zirconium triiodide [Pmmn, No. 59] was studied in r²SCAN, where its lattice constant a equals 6.695 Å and its length of lattice vector b equals 13.137 Å. As measured, it has a = 6.679, b = 12.594, c = 7.292 Å (293 K, diffraction, on the paper's own axes).
Na3Si17 [Fd-3m] was studied in r²SCAN, where its volume per atom equals 19.9 Å^3/atom.
Within LAK, double perovskite Ba2MgWO6 [Fm-3m] is found to have a formation energy per atom of -3.02 eV atom⁻¹.
Within LDA, rutile FeF2 [P42/mnm] is found to have a calculated smallest direct gap of 0.46 eV.
1T-vanadium diselenide was studied in MS2, where its magnetic moment equals 0.38 μB per atom.
zinc-blende cuprous chloride [F-43m, No. 216] was studied in BEEF-vdW, where its polycrystalline shear modulus G equals 7.33 GPa, its polycrystalline Young's modulus E equals 20.7 GPa, its ν_iso equals 0.414, its C11 equals 47.1 GPa, its C12 equals 36.7 GPa and its C13 equals 36.7 GPa. Measurements on CuCl (F-43m) find a shear modulus of 8.9 GPa, a Young's modulus of 24.8 GPa, a Poisson's ratio of 0.396 (zincblende, Hill average from single-crystal stiffnesses, ultrasonic pulse), a C11 of 45.4 GPa (cubic, single crystal, 298 K) and a C12 of 36.3 GPa (single crystal, 300 K).
Within vdW-DF2, skutterudite CeOs4P12 is found to have a lattice constant a of 8.355 Å. In the lab, CeOs4P12 (Im-3) shows a = 8.075 Å (skutterudite).
Within HSE06, α-beryllium hydride is found to have a calculated smallest direct gap of 6.62 eV.
Within PBE0, orthorhombic tin monoselenide [Pnma, No. 62] is found to have a calculated smallest direct gap of 2.06 eV. When SnSe (Pnma) is measured, the smallest direct gap is 1.07 eV (orthorhombic (GeS-type, Pnma), single crystal, 20 K, photoreflectance).
marshite (copper iodide) was studied in GGA-PBE, where its polycrystalline shear modulus G equals 15.2 GPa, its polycrystalline Young's modulus E equals 40.3 GPa, its ν_iso equals 0.328, its C11 equals 50.8 GPa, its C12 equals 33.1 GPa and its C13 equals 33.1 GPa. Measurements on CuI (F-43m) find a C11 of 45.1 GPa (sphalerite) and a C12 of 30.7 GPa (sphalerite).
zinc phosphorus trisulfide [C2/m, No. 12] was studied in LDA, where its volume per atom equals 18.7 Å^3/atom.
tricobalt tetrasulfide [Fd-3m, No. 227] was studied in BEEF-vdW, where its formation energy per atom equals -0.39 eV atom⁻¹. Measurements on Co3S4 (Fd-3m) find a formation enthalpy of -347.5 kJ/mol, or -0.5145 eV/atom (linnaeite, 298 K).